NiFe₂Mn [R-3m] | r²SCAN | near-Fermi-level density of states (DOS, window half-width ≈ 0.2 eV): 0.771 states/eV per atom | average Fermi velocity: 3.276 10⁵ m/s | degree of spin polarisation around EF: -57.60 % | largest on-site spin moment: 3.457 μB
Cd₃FeSe₄ [P-42m] | PBEsol | E_f: -0.38 eV per atom
MoSrO₄ [Cmcm] | PBEsol | volume per atom: 16.3 Å3/atom; vs expt.: MoSrO4 (I41/a): volume = 14.59 Å³/atom (diffraction)
Sb₂SiO₅ [Cmc2₁] | HSE06 (remark: doubtful: it relaxed to a cell whose proportions differ from the given one's by over 8%; without LO-TO splitting) | highest Γ-point phonon frequency: 1040 1/cm
Ga₅N₄As [Imm2] | r2SCAN+rVV10 | theoretical band gap: 0.00 eV
K4AuCl3 [Pm-3m] | r2SCAN+SOC | E_f: -1.70 eV per atom
TiF [R-3m], at 3 GPa | HSE06+D3(BJ) | near-Fermi-level density of states (DOS, window half-width ≈ 0.2 eV): 0.211 states/eV per atom | average Fermi velocity: 1.412 10⁵ m/s
YSc2AlO6 [R3] | r²SCAN | calculated density: 4.047 g/cm³ | average nearest-neighbor distance: 1.999 angstrom | lattice parameter a: 5.370 angstrom | c: 14.87 angstrom | average distance d_avg from Sc to the 6 nearest atoms: 2.136 angstrom | average distance d_avg from Al to the 6 nearest atoms: 1.966 angstrom